| formula | space group | case | lab value | theory | remark | result |
|---|---|---|---|---|---|---|
| ZrGeO4 (zirconium germanate) | I4_1/amd, No. 141 | (110) surface plane, slab thickness = 9.5 Å | - | r2SCAN+rVV10 | - | electron affinity (EA) 3.83 eV |
| InAlPAs | P222_1, No. 17 | - | - | HSE | - | average volume per atom 24.1 A^3/atom |
| Pt4AuSn | P2_1/m, No. 11 | silver incorporated on the platinum sublattice (next to 1 Au, 10 Pt and 1 Sn), 1 out of 16 | - | PET-MAD-S 1.6 (machine-learned potential) | - | substitution energy E_sub 0.04 eV |
| Ba2Sr3Ca | Amm2, No. 38 | - | - | PET-OMAD-S (machine-learned potential) | - | Voigt–Reuss–Hill shear modulus 5.41 GPa; E_VRH 13.88 GPa; highest Γ-point phonon frequency of the simulation cell 104.7 cm⁻¹; enthalpy of mixing ΔH_mix from the P-62m end members Ba5Ca and Sr5Ca 8.846 meV atom⁻¹; Hill-averaged Poisson ratio 0.282; polycrystalline longitudinal elastic wave velocity vl 2.412 km/s |
| Al5Se8 | - | (001)-cut slab, ≈10 Å thick, Se → S substitution at the outermost Se sites | - | TM | - | electron work function 5.56 eV |
| RhZn2Al6 | P-62m, No. 189 | - | - | GGA-PBEsol | - | density of states within about 0.2 eV of the Fermi energy 0.334 states/eV per atom |
| BaAu2InBi | I-4m2, No. 119 | - | - | GGA-PBEsol | - | density of states within about 0.2 eV of the Fermi energy 0.490 states/eV per atom |
| Sr4Mg3Zn2(110) surface | C2/m, No. 12 | slab thickness = 8.5 Å | - | GGA-PBEsol | - | surface energy γ 0.68 J m-2 |
| Tl5HgNb2S8 | C2, No. 5 | middle impurity pair | - | r2SCANh | - | computed largest energy gap near the Fermi level 2.055 eV; computed HOMO-LUMO energy gap ΔEHL 2.055 eV |
| ordered In0.8Ga0.2As | I-4, No. 82 | - | In0.8Ga0.2As (alloy, F-43m): highest zone-centre phonon 250 cm⁻¹ (far-infrared reflectivity) | GGA-PBEsol | without LO-TO splitting | highest Γ-point phonon frequency 241 cm⁻¹ |
| AgBSe2 | I-42d | - | - | HSE | - | average volume per atom 19.1 A^3/atom |
| BaPdIn(001) surface | C2/m, No. 12 | slab thickness = 22.8 Å | - | HISS | - | electron work function 2.27 eV |
| SrCa2LaNi | P4/mmm, No. 123 | neutral vacancy on the calcium sublattice, vs. pure elements, 30 atoms/cell | - | r²SCAN | - | defect formation enthalpy ΔHf 1.16 eV |
| Sc2HfZn6(10-10) surface | P6/mmm, No. 191 | slab thickness = 19.3 Å | - | r²SCAN | - | surface energy γ 1.65 J m-2 |
| Ga6PAs5 | R3, No. 146 | neutral phosphorus antisite on the arsenic site (site 1 of 3), supercell of 24 atoms | - | r2SCANh | - | computed largest energy gap near the Fermi level 1.653 eV; computed HOMO-LUMO energy gap ΔEHL 1.653 eV |
| AgInGa5 | P4/mmm, No. 123 | palladium incorporated on the silver sublattice, 1 out of 8 | - | BEEF-vdW | - | density of states within about 0.4 eV of the Fermi energy 0.375 states/eV per atom |